Simulation summary

| compound | symmetry | system | expt. | functional | remark | result |
|---|---|---|---|---|---|---|
| rhombohedral ZnCdNI | R3m | lattice fixed to that of MgZnNI | - | PBE | - | average nearest-neighbor distance ⟨dNN⟩ 2.435 Å; average distance from the Cd site to its 3 nearest neighbors 2.434 Å |
| monoclinic TaNb2TiC4 | P2/m | - | - | PET-OMat-S (machine-learned potential) | without LO-TO splitting | highest optical phonon frequency at Γ 691 1/cm |
| In4PAs2Sb | Cm | -1.5% biaxial strain in the (001) plane | - | PBEsol | - | unit cell dimension a 14.17 Å; cell length b 4.267 Å; lattice parameter c 7.597 Å; ρ 5.582 g/cm^3; average nearest-neighbor distance ⟨dNN⟩ 2.596 Å; minimum first-shell distance around Sb 2.740 Å |
| WMoTe4 | - | sheet, -1% biaxial strain in its plane | - | PBE | - | D(E) averaged from about 0.2 eV below to about 0.2 eV above EF 0.180 states/eV per atom; E_strain 2.840 meV per atom; mean in-plane 2D stress (positive = tensile) -1.250 N/m |
| Mg2SiO4 | C2/m | at 7.5 GPa | Mg2SiO4 (Pnma) at ambient pressure: volume = 10.37 Å³/atom (295 K, diffraction) | rigid-ion Morse (force field) | - | volume per atom 10.3 Å³ per atom |
| 1T-hafnium disulfide | P-3m1 | under biaxial strain of -0.5% in the (0001) plane | unstrained HfS2 (1T, P-3m1): highest zone-centre phonon = 337.4 cm⁻¹ (single crystal, 300 K, Raman scattering) | PBE+D3(BJ) | without LO-TO splitting | highest optical phonon frequency at Γ 337 1/cm |
| tetragonal VGaPb2O6 | P4/mmm | - | - | PBEsol | - | volume per atom 11.9 Å³ per atom |
| tetragonal Ga3N2As | I-4m2 | - | - | SCAN | - | D(E) averaged from about 0.2 eV below to about 0.2 eV above EF 0.079 states/eV per atom |
| monoclinic SnGeC2 | Cm | ε_biax = +1% in the (001) plane, all other strains zero | - | r2SCAN | - | average nearest-neighbor distance ⟨dNN⟩ 2.042 Å; minimum first-shell distance around Ge 1.974 Å; longest Ge bond length in the first coordination shell 2.032 Å |
| NaCl-type lanthanum arsenide | - | - | - | PET-MAD-S 1.6 (machine-learned potential) | without LO-TO splitting | highest optical phonon frequency at Γ 135 1/cm |
| rock-salt HfN | Fm-3m | - | formation enthalpy = -373.6 kJ/mol (cubic, 298 K) | LDA | - | heat of formation -2.19 eV atom⁻¹ |
| tetragonal SnGeO2 | P4/nmm | under biaxial strain of +3% in the (001) plane | - | LDA | - | volume per atom 15.6 Å³ per atom |
| CuPt-ordered In2SbAs | - | - | - | PBEsol | - | volume per atom 31.4 Å³ per atom |
| rhombohedral HgMgSe2 | R3m | - | - | RPBE+U | - | calculated VBM–CBM gap 0.28 eV |
| wurtzite magnesium telluride | P6_3mc | under biaxial strain of +1% in the (0001) plane | - | PBE | - | lowest optical phonon frequency at Γ (imaginary shown as negative) 40.42 1/cm; orientationally averaged electronic relative permittivity εr,∞ 5.541; zero-frequency electronic refractive index (directional average) 2.354; refractive index difference ne − no 0.023 |
| trigonal ZnHgTe2 | P3m1 | - | - | PBEsol | - | volume per atom 31.3 Å³ per atom |
| orthorhombic Au2InAlSb4 | P222 | lattice fixed to that of AlInGa2Sb4 | - | r2SCAN | - | D(E) averaged from about 0.2 eV below to about 0.2 eV above EF 0.490 states/eV per atom |
| Li2TaAsO6 | P4/m | - | - | PET-OMAD-S (machine-learned potential) | without LO-TO splitting | highest optical phonon frequency at Γ 864 1/cm |
| PdTe2 | P-3m1 | - | volume = 23.90 Å³/atom (113 K, diffraction) | revTPSS | - | volume per atom 24.3 Å³ per atom |
| orthorhombic NbTaN2 | Ama2 | under biaxial strain of -0.8% in the (100) plane | - | MACE-MPA-0 (machine-learned potential) | - | volume per atom 10.8 Å³ per atom |
| cubic Pt3Mn | Pm-3m | lattice fixed to that of MnNi3 | - | PBE | - | speed of sound (shear waves, polycrystal) 3.327 km/s; elastic-constant Debye temperature TD 495.9 K |
| SnGe4STe4 | R3m | -0.75% biaxial strain in the (11-20) plane | - | rev-vdW-DF2 | doubtful | mh* (harmonic average over directions) 0.113 m_0 |
| InGa3Se4 | P3m1 | +0.75% uniaxial strain along [11-20] | - | PBE+D3(BJ) | - | volume per atom 25.7 Å³ per atom |
| monoclinic zirconium germanate | P2_1 | - | - | PBEsol | - | CBM effective mass 0.55 m_0 |
| tetragonal diindium pentatelluride | I4/m | +0.75% strain applied along the [001] axis | - | PBEsol | - | calculated direct gap Eg,dir 0.824 eV |
| zinc-blende gallium antimonide | F-43m | - | bulk modulus = 57.8 GPa (zincblende) | AM05 | - | B0 49 GPa |
| tetragonal sodium orthovanadate | I-42m | ε_biax = +2.4% in the (001) plane, all other strains zero | - | PBE | without LO-TO splitting | highest optical phonon frequency at Γ 790 1/cm |
| MoC2 | P6222 | - | - | r2SCAN | - | D(E) averaged from about 0.2 eV below to about 0.2 eV above EF 0.358 states/eV per atom |
| tetragonal Nb2SrPbO6 | P4/mmm | - | - | MACE-MPA-0 (machine-learned potential) | - | heat of formation -2.50 eV atom⁻¹ |
| NbW3Si4 | Pmm2 | - | - | PET-OMAD-S (machine-learned potential) | - | Hill-averaged shear modulus GH 57.38 GPa; Young's modulus E in the Hill approximation 156.8 GPa |
| tetragonal Ni2BaAs2 | - | ε_biax = +2.25% in the (001) plane, all other strains zero | unstrained Ni2BaAs2 (I4/mmm): band gap = 0 eV (metallic, no gap) | PBEsol | - | calculated VBM–CBM gap 0.00 eV |
| cubic Laves phase Pd2Ca | - | under 1.5 GPa pressure | - | PBE | - | volume per atom 19.0 Å³ per atom |